- cubic lanthanum stannate (#227), Ge dopant on an O site (next to 2 Sn), 1 out of 28: DD-RSH-CAM (remark: doubtful) calculated widest gap near the Fermi level 2.441 eV [experiment: undoped La2Sn2O7 (pyrochlore, Fd-3m): band gap 4.3 eV]
- monoclinic ordered Ga0.6Al0.4P0.4Sb0.6 (#8), neutral P-on-Sb antisite (site 1 of 3), calculated in a cell of 30 atoms: hybrid DFT (HSE06) calculated widest gap near the Fermi level 1.262 eV, calculated gap between filled and empty levels 1.262 eV
- trigonal ZnHgMgSe3 (#156), Tl dopant on a Hg site, 1 out of 4: DD-RSH-CAM (remark: doubtful) calculated widest gap near the Fermi level 0.586 eV, net spin moment of the cell 0.500 μB, largest spin moment on one atom 0.128 μB
- chalcopyrite ZnSnAs2 (I-42d), V substituting for Zn, 1 in 8: hybrid DFT (HSE06) (remark: doubtful: the moment doesn't fit the electron count, so bands are partly filled on this k-mesh) calculated widest gap near the Fermi level 0.478 eV, calculated gap between filled and empty levels 0.000 eV, net spin moment of the cell 2.75 μB, largest spin moment on one atom 2.395 μB [experiment: undoped ZnSnAs2 (I-42d): band gap 0.7 eV]
- PbCd5Se6 (R3), S substituting for Se (site 2 of 4), 1 in 24: hybrid DFT (HSE06) calculated widest gap near the Fermi level 1.280 eV, calculated gap between filled and empty levels 1.280 eV
- trigonal Al5GaAs4Sb2 (#156), neutral Sb-on-As antisite (site 3 of 4), calculated in a cell of 48 atoms: HISS calculated widest gap near the Fermi level 0.891 eV, calculated gap between filled and empty levels 0.891 eV
- tetragonal Al2ZnGeN4 (#121), Bi dopant on a Ge site, 1 out of 5: hybrid DFT (HSE06) calculated widest gap near the Fermi level 1.790 eV, calculated gap between filled and empty levels 0.843 eV, net spin moment of the cell 1 μB, largest spin moment on one atom 0.184 μB
- Na3FeF6 (P21/c), neutral Fe vacancy, 40-atom cell: hybrid DFT (HSE06) (remark: doubtful) calculated widest gap near the Fermi level 1.333 eV
- rhombohedral CdThNAs (#166), neutral vacancy on the As sublattice, calculated in a cell of 32 atoms: DFT (PBEsol) (remark: doubtful) calculated widest gap near the Fermi level 0.251 eV
- MgO (Fm-3m), Nb substituting for Mg, 6.25% Nb: DFT (PBEsol) calculated widest gap near the Fermi level 4.010 eV, calculated gap between filled and empty levels 0.294 eV [experiment: undoped MgO (magnesia, Fm-3m): band gap 7.8 eV]
- rhombohedral magnesium hexafluorotitanate (#148), Bi dopant on a Mg site, 1 out of 4: LDA+U calculated widest gap near the Fermi level 3.807 eV, calculated gap between filled and empty levels 0.000 eV
- Na2SVO4F3 (P-1): HISS (remark: doubtful) calculated widest gap near the Fermi level 4.871 eV
- In3GaAl2P6 (Cm), neutral P vacancy (site 5 of 6), 36-atom cell: DFT (r2SCAN) calculated widest gap near the Fermi level 0.938 eV, calculated gap between filled and empty levels 0.000 eV
- ZrGeO4 (I41/a): mTASK calculated widest gap near the Fermi level 5.580 eV, calculated gap between filled and empty levels 5.580 eV
- Ba2BiNbO6 (R-3), neutral O vacancy, 30-atom cell: DFT (PBEsol) (remark: doubtful) calculated widest gap near the Fermi level 1.144 eV [experiment: Ba2BiNbO6 (double perovskite, R-3): band gap 2.8 eV (film, 300 K, UV-vis-NIR absorption)]
- monoclinic calcium molybdate (#12), Na dopant on a Ca site (site 1 of 2), 1 out of 4: DD-r²SCANH calculated widest gap near the Fermi level 4.062 eV, calculated gap between filled and empty levels 2.673 eV, net spin moment of the cell 1 μB, largest spin moment on one atom 0.393 μB [experiment: undoped CaMoO4 (tetragonal scheelite, I41/a): band gap 4.5 eV (single crystal, optical absorption)]